Calculated properties

[DFT-r2SCAN] YGaTe (space group P-3m1): bulk modulus = 25 GPa
[DFT-r2SCAN] Sc4GeP2Se (space group P4/mmm): bulk modulus = 94 GPa
[DFT-r2SCAN] LaNi2Al3 (space group P6/mmm): bulk modulus = 111 GPa
[DFT-r2SCAN] Sr7Mn6O18(O2) (space group Amm2): bulk modulus = 81 GPa
[DFT-r2SCAN] Na2InCr2S6 (space group C2/m): bulk modulus = 46 GPa
[DFT-r2SCAN] Cu2Ni2Te5Se (space group Pmmn): bulk modulus = 61 GPa
[DFT-r2SCAN] Ti3Ge2N2 (space group P63/mmc): bulk modulus = 181 GPa
[DFT-r2SCAN] Gd12Mg3Al10Si6O48 (space group R-3): bulk modulus = 162 GPa
[DFT-r2SCAN] SiO(SO4) (space group P212121): bulk modulus = 107 GPa
[r²SCAN+rVV10] gamma-In2Se3 (space group P61): bulk modulus = 28 GPa [experiment: bulk modulus 28.2 GPa (powder, synchrotron X-ray diffraction to 3 GPa)]
[r²SCAN+U] Y17FeMo6O36 (space group P1): bulk modulus = 159 GPa
[DFT-PBEsol] KNiV3O9 (space group P-6c2): bulk modulus = 47 GPa
[DFT-r2SCAN] Ti3Mo4PtB8 (space group Pmmm): bulk modulus = 283 GPa
[DFT-r2SCAN] PbCeGe2O8 (space group I-4): bulk modulus = 161 GPa
[DFT-r2SCAN] Ru2PtAl4 (space group I4/mmm): bulk modulus = 202 GPa
[DFT-r2SCAN] Ba4Ta7O15 (space group P4/mmm): bulk modulus = 203 GPa
[DFT-PBEsol] Mg4MnRh6P6 (space group Im-3m): bulk modulus = 158 GPa
[DFT-r2SCAN] Zr4Mn3Fe3CoRu (space group P3m1): bulk modulus = 104 GPa
[DFT-r2SCAN] RbZr4N5 (space group R-3m): bulk modulus = 170 GPa
[DFT-r2SCAN] HgAlSiO4(OH) (space group Pnma): bulk modulus = 138 GPa
[DFT-r2SCAN] NbO-type ReN: bulk modulus = 397 GPa
[DFT-r2SCAN] MnAl2O5 (space group Cc): bulk modulus = 230 GPa
[DFT-r2SCAN] ScTiO (space group P4/nmm): bulk modulus = 149 GPa
[DFT-r2SCAN] rutile NbO2: bulk modulus = 254 GPa [experiment: NbO2 (I41/a): bulk modulus 235 GPa]